Computed values

gold trichloride [P2_1/c, No. 14], P = 4 GPa by rev-vdW-DF2 -> volume 21.9 Å³ per atom; vs experiment: AuCl3 (P21/c) at ambient pressure: volume 26.81 Å³/atom (diffraction)
C5H13N3O3 [P-1, No. 2] by r²SCAN+D3(BJ) -> volume 8.7 Å³ per atom; vs experiment: volume 9.02 Å³/atom (120 K, diffraction)
InSc2Al4N7 [R3m, No. 160], ε_biax = +2% in the (0001) plane by DFT (PBEsol) -> volume 12.6 Å³ per atom
CaLaPd2Si4 [Amm2, No. 38] by N12 -> volume 18.2 Å³ per atom
2H-YCuO2, ε_biax = -3% in the (0001) plane by r2SCAN meta-GGA -> volume 14.7 Å³ per atom
KMgBiF6 [P312, No. 149], P = 3 GPa by rSCAN -> volume 15.6 Å³ per atom
Rh6Pt [C2/m, No. 12] by GFN1-xTB (tight binding) -> volume 14.8 Å³ per atom
Re3Pt12Ni [P4/mmm, No. 123] by DFT (PBEsol) -> volume 14.6 Å³ per atom
Cd4OTe3 [P3m1, No. 156] by TM -> volume 29.4 Å³ per atom
La2Mn2CSi2 [C2/m, No. 12] by PET-OMat-S (machine-learned potential) -> volume 18.2 Å³ per atom
Ag12NiIn3 [P4/mmm, No. 123] by SevenNet-l3i5 (machine-learned potential) -> volume 18.4 Å³ per atom
Ti3MoN4 [R-3m, No. 166] by GFN1-xTB (tight binding) -> volume 9.7 Å³ per atom
LaRu2Si2 [I4/mmm, No. 139] by MACE-MPA-0 (machine-learned potential) -> volume 18.0 Å³ per atom
ZnIn4P4Se [R3m, No. 160], ε_biax = +0.8% in the (0001) plane by DFT (PBEsol) -> volume 25.2 Å³ per atom
C20H14N2S6 [P2_1/c, No. 14], P = 1.5 GPa by r²SCAN+D3(BJ) -> volume 10.7 Å³ per atom; vs experiment: C20H14N2S6 (P21/c) at ambient pressure: volume 12.11 Å³/atom (271 K, diffraction)
Ti3Al [P63/mmc], -1.2% biaxial strain in the (10-10) plane by r2SCAN meta-GGA -> volume 16.3 Å³ per atom; vs experiment: unstrained Ti3Al (P63/mmc): volume 16.72 Å³/atom (300 K, diffraction)
Pb2CdBi2 [I4/mmm, No. 139] by DFT (PBEsol) -> volume 34.7 Å³ per atom
Mg3TaS4 [Cmmm, No. 65] by r2SCAN meta-GGA -> volume 16.9 Å³ per atom
Mg5RhAg [P4/mmm, No. 123] by DFT-LDA -> volume 18.6 Å³ per atom
NbAg2 [Immm, No. 71] by r2SCAN meta-GGA -> volume 17.2 Å³ per atom
V3Zn2 [I4/mmm, No. 139], uniaxial strain ∥ [110]: +1% by N12 -> volume 13.2 Å³ per atom
AgCo5Al6 [Cmmm, No. 65] by HSE06 hybrid DFT (remark: doubtful) -> volume 12.5 Å³ per atom
Ti10PdPt [C2/m, No. 12] by r²SCAN+SOC -> volume 16.4 Å³ per atom
SrCoSb [P6_3/mmc, No. 194] by DFT (PBEsol) -> volume 24.3 Å³ per atom